Simulation summary

| crystal | symmetry | system | method | remark | result | experimental value |
|---|---|---|---|---|---|---|
| ZnGeN2 | R-3m | - | PET-OMat-S (machine-learned potential) | without LO-TO splitting | highest-frequency Γ mode without LO–TO splitting 594 1/cm | ZnGeN2 (Pna21): highest zone-centre phonon 785.9 cm⁻¹ (single crystal, polarized micro-Raman) |
| BaSrHf2O6 | Amm2 | - | DFT (PBEsol) | - | mean atomic volume 14.0 A^3/atom | - |
| defect chalcopyrite CdAl<sub>2</sub>Te<sub>4</sub> | - | +1% uniaxial strain along [100] | DFT (PBE) | - | lattice parameter c 11.89 Å; crystallographic density D<sub>x</sub> 4.749 g cm⁻³; ⟨d<sub>NN</sub>⟩ 2.692 Å; minimum distance from Cd to its nearest neighbors 2.878 Å; longest center-to-vertex distance in the Cd coordination polyhedron 2.878 Å; average strain perpendicular to the loading direction -0.293 % | unstrained CdAl2Te4 (defect chalcopyrite, I-4): a = 6.011, c = 12.21 Å (298 K, structure uncertain), density 5.1 g/cm³ (structure assignment uncertain) |
| AgCu2Ti | F-43m | - | EAM (force field) | - | mean atomic volume 15.2 A^3/atom | - |
| Li<sub>2</sub>MgSnGe<sub>2</sub> | R3m | - | DFT (r2SCAN) | doubtful: it includes the strain energy of another functional's geometry | formation energy -0.27 eV/atom | - |
| ScGaAl<sub>2</sub>N<sub>4</sub> | P3m1 | - | DFT (r2SCAN) | - | calculated energy band gap 3.46 eV | - |
| HfZr<sub>2</sub>GeO<sub>8</sub> | P2/m | - | RPBE | - | calculated energy band gap 1.93 eV | - |
| KYTi<sub>2</sub>O<sub>6</sub> | I-42m | - | PBE+U | - | orientationally averaged effective hole mass (harmonic average) 1.130 m0 | - |
| WMoSeTe3 | P3m1 | - | rev-vdW-DF2 | - | a 3.477 Å; lattice parameter c 13.81 Å; crystallographic density D<sub>x</sub> 8.515 g cm⁻³; ⟨d<sub>NN</sub>⟩ 2.675 Å; minimum distance from Te to its nearest neighbors 2.726 Å; longest center-to-vertex distance in the Te coordination polyhedron 2.731 Å | - |
| RuCo<sub>3</sub>Si<sub>4</sub> | R3 | +3.6% shear strain between [1-100] and [0001] | MACE-MPA-0 (machine-learned potential) | - | energy difference ΔE with respect to the unstrained lattice 5.716 meV per atom; shearing stress 4.465 GPa | - |
| MoZrV<sub>2</sub>Si<sub>4</sub> | Pmm2 | on the lattice of HfZrV2Si4 | DFT (r2SCAN) | - | ⟨d<sub>NN</sub>⟩ 2.558 Å; average of the 12 shortest interatomic distances from the Mo site 2.833 Å | - |
| V<sub>3</sub>Mn<sub>3</sub>C | Fd-3m | - | DFT (PBE) | - | calculated gap between occupied and unoccupied bands at the sampled k-points (may overestimate the band gap, reported as 0 below 0.1 eV) 0.00 eV | - |